compound; symmetry; case; method; remark; result; experiment
HfCuGe2; P4/nmm; (100) surface, 7.5 Å film; hybrid DFT (HSE06); -; theoretical band gap 0.00 eV; bulk HfCuGe2 (P4/nmm): band gap 0 eV (a metal, no gap)
Ga3Al3PAs5; Pmm2, no. 25; gallium-site silicon (next to 3 As and 1 P), 1 in 6; DFT (LDA); doubtful; substitution energy 1.33 eV; -
Pb6S4SeTe; Cm, no. 8; neutral tellurium-on-sulfur antisite defect (site 2 of 4), 36-atom cell, from the pure elements; hybrid DFT (HSE06); doubtful: it includes the strain energy of another functional's geometry; formation energy 0.45 eV; -
NbRhAu (110); I4mm, no. 107; 9.5 Å film; WC; -; density of states within about 0.2 eV of the Fermi level 0.593 states/eV per atom; -
La6NO5; C2/m, no. 12; neutral oxygen vacancy (site 1 of 3), 36-atom cell, from the pure elements; hybrid DFT (HSE06); doubtful: it includes the strain energy of another functional's geometry; formation energy 6.35 eV; -
NiGaAlO4; Imma, no. 74; neutral gallium-on-nickel antisite defect, 28-atom cell, from the pure elements; DFT-PBEsol; not the ground state; formation energy -1.19 eV; -
Fe11Si5; Pm-3m, no. 221; iron-site molybdenum (next to 3 Fe and 5 Si), 1 in 22; HSEsol; -; "density of states within about 0.4 eV of the Fermi level 0.345 states/eV per atom; spin polarisation near the Fermi level -36.16 %; net spin moment of the cell 51.16 μB; largest spin moment on one atom 2.978 μB"; -
MnFeAl2; I-4m2; (100) surface, 5.4 Å film; DFT-PBEsol; -; work function 4.44 eV; -
Rb2ThCl2I4; C2/m, no. 12; neutral rubidium vacancy, 36-atom cell, from the pure elements; DFT (r2SCAN); -; formation energy 4.71 eV; -
VRh8; -; (100) film, about 8 Å thick ({110} on the underlying cubic axes), with Co for the outermost Rh; BEEF-vdW; doubtful; theoretical band gap 0.00 eV; -
Pd5Se2 (001); C2/c, no. 15; 10.9 Å film; mBEEF; doubtful: it includes the strain energy of another functional's geometry; surface energy 0.54 J/m²; -
MoSi3C4; P1; neutral C vacancy (site 2 of 4), 32-atom cell; DFT (r2SCAN); doubtful: the cells may differ in a second way, such as a distortion that only some of them made, so their differences needn't come from the stated change; density of states within about 0.4 eV of the Fermi level 0.253 states/eV per atom; -
Fe2Co; P-3m1, no. 164; -; hybrid DFT (HSE06); -; "density of states within about 0.2 eV of the Fermi level 0.263 states/eV per atom; spin polarisation near the Fermi level -26.59 %; largest spin moment on one atom 3.115 μB"; -
In5AlP5Sb; P3m1; neutral In-on-P antisite (site 2 of 5), 48-atom cell; DFT (r2SCAN); -; "mean outward shift of the defect site's first shell of neighbours 0.163 Å; largest shift of a host atom 0.200 Å"; -
fluorite-type CoSi2; Fm-3m, no. 225; cobalt-site titanium, 1 in 8; mBEEF; doubtful: it includes the strain energy of another functional's geometry; substitution energy 1.53 eV; -
PbCdI4; C2/m, no. 12; -; r²SCAN+D3(BJ); -; "lattice constant a 15.91 Å; lattice constant b 4.398 Å; lattice constant c 7.764 Å"; -
Rb2PdBr3I; Amm2, no. 38; -; DFT-PBEsol; -; electron effective mass 0.74 electron masses; -
Co3Cu4; Imm2; -; BLYP; -; magnetic moment 0.67 μB per atom; -
Nb6Cr7; R-3m, no. 166; -; HISS; -; theoretical band gap 0.00 eV; -
Fe2Co2PtNi3; Pmm2; neutral Pt vacancy, 32-atom cell; DFT (r2SCAN); -; "mean outward shift of the defect site's first shell of neighbours -0.060 Å; largest shift of a host atom 0.121 Å"; -
TlAlF4; C2/c, no. 15; neutral fluorine vacancy (2-fold site), 24-atom cell; DFT (r2SCAN); -; "net spin moment of the cell 1 μB; largest spin moment on one atom 0.033 μB"; -
Cd2HgSeTe2; P3m1, no. 156; neutral cadmium vacancy (next to 4 Se), 36-atom cell, from the pure elements; hybrid DFT (HSE06); doubtful: it includes the strain energy of another functional's geometry; formation energy 3.98 eV; -
In5SnAs3Te; P1, no. 1; -; hybrid DFT (HSE06); -; theoretical band gap 0.23 eV; -
NbCuAl; I4mm; neutral Nb vacancy, 27-atom cell; hybrid DFT (HSE06); -; density of states within about 0.4 eV of the Fermi level 0.313 states/eV per atom; -
ZrTiFe2; P4/mmm; -; EAM (force field); -; "elastic constant C44 88.08 GPa; Poisson's ratio (Hill average) 0.327; longitudinal speed of sound in a polycrystal 5.504 km/s; transverse speed of sound in a polycrystal 2.792 km/s; elastic Debye temperature 379.7 K"; -
ordered Hf0.5Ti0.5NbO4; C2, no. 5; neutral niobium vacancy, 36-atom cell, from the pure elements; DFT (r2SCAN); -; formation energy 1.32 eV; -
Ir5Rh (110); Amm2, no. 38; 3.5 Å film; BLYP; doubtful: it includes the strain energy of another functional's geometry; surface energy 2.11 J/m²; -
BaIn2S2Se2; Cccm, no. 66; sulfur-site phosphorus, 1 in 8; hybrid DFT (HSE06); -; "theoretical widest gap near the Fermi level 1.400 eV; theoretical gap between filled and empty levels 1.400 eV; net spin moment of the cell 1 μB; largest spin moment on one atom 0.522 μB"; -
Ag3PS4; Pmn21, no. 31; silver-site gallium (site 1 of 2), 1 in 12; PBEsol0; -; "theoretical widest gap near the Fermi level 3.175 eV; theoretical gap between filled and empty levels 3.175 eV"; undoped Ag3PS4 (Pmn21): band gap 2.43 eV (powder, diffuse reflectance)
Ca2CuF8 (100); C2/m, no. 12; 8.9 Å film; DFT-PBEsol; -; largest spin moment on one atom 0.501 μB; -
KTlCl4; I41/a, no. 88; -; PET-OMAD-S (machine-learned potential); -; volume 30.2 Å³ per atom; volume 30.33 Å³/atom (diffraction)
GaAl4B3P8; Cm, no. 8; neutral phosphorus vacancy (site 5 of 6), 32-atom cell; HSEsol; doubtful: the run may have ended in a false, metastable or unconverged electronic or spin state; "theoretical widest gap near the Fermi level 0.574 eV; theoretical gap between filled and empty levels 0.000 eV; net spin moment of the cell 0.000 μB; largest spin moment on one atom 0.000 μB"; -